Calculations on In2Ba3As3P in #5 (at 3 GPa) with GGA-PBEsol yield a lowest q = 0 optical phonon frequency ν_opt (minus sign if imaginary) of 41.95 cm^-1.
Calculations on zinc blende ZnTe (+0.8% uniaxial strain along [111]) with r²SCAN yield a lowest q = 0 optical phonon frequency ν_opt (minus sign if imaginary) of 173.4 cm^-1, a mean clamped-ion dielectric constant of 7.858 and an isotropically averaged refractive index n(λ → ∞) of 2.803. Experimentally, unstrained ZnTe (F-43m) has an electronic permittivity of 7.28. Experimentally, unstrained ZnTe (zincblende, F-43m) has a refractive index of 2.8 (at 1030 nm).
Calculations on AlB2N3 in #186 (at 8 GPa) with GGA-PBEsol yield a lowest q = 0 optical phonon frequency ν_opt (minus sign if imaginary) of 115.4 cm^-1, an average κL at room temperature of 135.9 W/m-K, a κL perpendicular to c at room temperature of 163.8 W/m-K, a c-axis κ_lat at room temperature of 80.28 W/m-K and an isotopically pure lattice thermal conductivity κ_pure at room temperature, averaged over x, y and z of 145.8 W/m-K.
Calculations on Cs2P2SO5 in Imm2 (+1% biaxial strain in the (001) plane) with r²SCAN yield a lowest q = 0 optical phonon frequency ν_opt (minus sign if imaginary) of -43.55 cm^-1, a mean clamped-ion dielectric constant of 2.298 and an isotropically averaged refractive index n(λ → ∞) of 1.516.
Calculations on Zn2AgZr in #225 with GGA-PBEsol yield a lowest q = 0 optical phonon frequency ν_opt (minus sign if imaginary) of 128.1 cm^-1, an electron-phonon interaction constant lambda of 0.477 and a 300 K electron mean free path of 5.623 nm.
With r²SCAN, we obtain for Cd2AgSc in #225 (on the lattice of ScAgZn2) a lowest q = 0 optical phonon frequency ν_opt (minus sign if imaginary) of 159.4 cm^-1.
Calculations on TaScB4 in #71 with SevenNet-l3i5 (machine-learned potential) yield a lowest q = 0 optical phonon frequency ν_opt (minus sign if imaginary) of 171.4 cm^-1.
Calculations on GeS2 in #122 (+2.4% biaxial strain in the (110) plane) with GGA-PBEsol yield a lowest q = 0 optical phonon frequency ν_opt (minus sign if imaginary) of 82.70 cm^-1.
With GGA-PBEsol, we obtain for In3MgBa in #119 a lowest q = 0 optical phonon frequency ν_opt (minus sign if imaginary) of 46.57 cm^-1.
Calculations on Cu2ThBr6 in P-31m with r2SCAN+D3(BJ) yield a lowest q = 0 optical phonon frequency ν_opt (minus sign if imaginary) of -35.34 cm^-1.
With r2SCAN+rVV10, we obtain for PtSnZr2S8 in #156 a lowest q = 0 optical phonon frequency ν_opt (minus sign if imaginary) of 19.87 cm^-1.
With MACE-MPA-0 (machine-learned potential), we obtain for CuZrBa in #129 (remark: doubtful: it relaxed to a cell whose proportions differ from the given one's by over 8%) a lowest q = 0 optical phonon frequency ν_opt (minus sign if imaginary) of 62.43 cm^-1.